According to r²SCAN+rVV10, orthorhombic PtGe has a volume of 16 Å³/atom. In the lab, it shows a volume of 16.14 Å³/atom (diffraction).
At the r²SCAN level, Ni₂In₃ (space group P3̄m1) shows a volume of 18 Å³/atom. As measured, Ni2In3 (P-3m1) has a volume of 17.65 Å³/atom (diffraction).
According to r²SCAN+rVV10, Pb2CdS3 (space group P-3m1) has a volume of 24 Å³/atom.
According to r²SCAN, AlTaO₄ (space group I4₁/a) has a volume of 10 Å³/atom. In experiments on AlTaO4 (C2/m), the volume is 11.73 Å³/atom (diffraction).